Simulation summary

HfFe4Pd (F-43m) (+6.75% shear strain between [110] and [001]) was studied in MACE-MPA-0 (machine-learned potential), where its minimum optical phonon frequency ω_min at the Γ point (imaginary modes negative) equals 108.5 cm-1.

Within DFT-r2SCAN, Al1 Cl4 Cu1 (No. 82) is found to have a minimum optical phonon frequency ω_min at the Γ point (imaginary modes negative) of 59.70 cm-1, an orientation-averaged phonon thermal conductivity at 300 K of 0.598 W/mK, a κph(300 K) perpendicular to the c axis of 0.485 W/mK, a lattice thermal conductivity in the c direction at 300 K of 0.825 W/mK and a directionally averaged lattice thermal conductivity at 300 K without isotope scattering of 0.597 W/mK.

Within PET-MAD-S 1.6 (machine-learned potential), In1 Pd1 Y1 (No. 189) is found to have a minimum optical phonon frequency ω_min at the Γ point (imaginary modes negative) of 79.81 cm-1.

F1 In1 O3 Sr2 (No. 129) (in the Ba2InO3F lattice) was studied in DFT-HSE06, where its minimum optical phonon frequency ω_min at the Γ point (imaginary modes negative) equals -73.98 cm-1.

Within DFT-PBEsol, CaCu2SiSe4 (I-42m) (on the lattice of CaCu2SiS4) is found to have a minimum optical phonon frequency ω_min at the Γ point (imaginary modes negative) of -67.87 cm-1.

Pt1 Se6 Sn2 (No. 162) was studied in rVV10, where its minimum optical phonon frequency ω_min at the Γ point (imaginary modes negative) equals 46.54 cm-1.

Within Stillinger-Weber (force field), Hg3 S1 Se2 (No. 156) (at a pressure of 2 GPa) is found to have a minimum optical phonon frequency ω_min at the Γ point (imaginary modes negative) of 22.97 cm-1.

S2 Sc3 Se2 (No. 12) (under biaxial strain of +2% in the (001) plane) was studied in MACE-MPA-0 (machine-learned potential), where its minimum optical phonon frequency ω_min at the Γ point (imaginary modes negative) equals 82.47 cm-1.

Within r2SCAN+D4, CaHOF (R3m) (+1.6% biaxial strain in the (0001) plane, other dimensions held) is found to have a minimum optical phonon frequency ω_min at the Γ point (imaginary modes negative) of 235.3 cm-1, a mean clamped-ion dielectric constant of 2.159, a direction-averaged n(0) of 1.469 and a ne − no of -0.058.

ordered ZrHf0.75Ti0.25Ge (No. 121) was studied in DFT-PBEsol, where its minimum optical phonon frequency ω_min at the Γ point (imaginary modes negative) equals 68.25 cm-1.

Within DFT-r2SCAN, Al1 Ga2 P3 (No. 119) (at a pressure of 6 GPa) is found to have a minimum optical phonon frequency ω_min at the Γ point (imaginary modes negative) of 101.5 cm-1, an orientation-averaged phonon thermal conductivity at 300 K of 60.56 W/mK, a κph(300 K) perpendicular to the c axis of 64.62 W/mK and a directionally averaged lattice thermal conductivity at 300 K without isotope scattering of 62.45 W/mK.

Within DFT-PBEsol, SrY2O4 (Cmcm) is found to have a minimum optical phonon frequency ω_min at the Γ point (imaginary modes negative) of 51.95 cm-1, a mean clamped-ion dielectric constant of 4.193, an orientation-averaged phonon thermal conductivity at 300 K of 7.693 W/mK, a directionally averaged lattice thermal conductivity at 300 K without isotope scattering of 7.706 W/mK and a direction-averaged n(0) of 2.048. As measured, SrY2O4 (Pnma) has a thermal conductivity of 7.6 W/(m K) (polycrystal, 99% dense, 300 K, laser flash with DSC heat capacity).

Within PET-OMAD-S (machine-learned potential), MgCoGe (P4/nmm) (-0.75% biaxial strain in the (001) plane) is found to have a minimum optical phonon frequency ω_min at the Γ point (imaginary modes negative) of 139.4 cm-1.

AgSiF6 (P-1) was studied in DFT-HSE06, where its minimum optical phonon frequency ω_min at the Γ point (imaginary modes negative) equals 62.14 cm-1.

LuSbI6 (C2) (-1% biaxial strain in the (001) plane) was studied in r2SCAN+D3(BJ), where its minimum optical phonon frequency ω_min at the Γ point (imaginary modes negative) equals 37.41 cm-1.

Within DFT-PBEsol, Bi1 In2 Sb1 Se4 (No. 10) (under biaxial strain of -1.6% in the (001) plane) is found to have a minimum optical phonon frequency ω_min at the Γ point (imaginary modes negative) of 38.70 cm-1.

Hf1 Mg1 Sc2 (No. 123) was studied in MACE-MPA-0 (machine-learned potential), where its minimum optical phonon frequency ω_min at the Γ point (imaginary modes negative) equals 129.0 cm-1.

C4 Nb2 Ta1 V1 (No. 156) (in the TaNb2SiC4 lattice) was studied in DFT-r2SCAN, where its minimum optical phonon frequency ω_min at the Γ point (imaginary modes negative) equals 78.11 cm-1.

Within PET-OMat-S (machine-learned potential), Sc1 Sn1 Zn2 (No. 123) is found to have a minimum optical phonon frequency ω_min at the Γ point (imaginary modes negative) of 77.81 cm-1.

As1 Au1 La1 (No. 156) was studied in SevenNet-0 (machine-learned potential) (remark: doubtful), where its minimum optical phonon frequency ω_min at the Γ point (imaginary modes negative) equals 36.56 cm-1.

Within EAM (force field), Al3 Ni5 (No. 65) (under biaxial strain of +2% in the (010) plane) is found to have a minimum optical phonon frequency ω_min at the Γ point (imaginary modes negative) of 103.7 cm-1.

Within DFT-PBEsol, Ag1 Al1 O8 Se2 (No. 12) is found to have a minimum optical phonon frequency ω_min at the Γ point (imaginary modes negative) of 34.51 cm-1, a mean clamped-ion dielectric constant of 3.445 and a direction-averaged n(0) of 1.856.

Fe1 Pd1 Pt1 Ta1 (No. 119) was studied in DFT-r2SCAN, where its minimum optical phonon frequency ω_min at the Γ point (imaginary modes negative) equals 122.0 cm-1.

Cu1 Sr2 (No. 58) was studied in DFT-PBEsol, where its minimum optical phonon frequency ω_min at the Γ point (imaginary modes negative) equals 38.26 cm-1.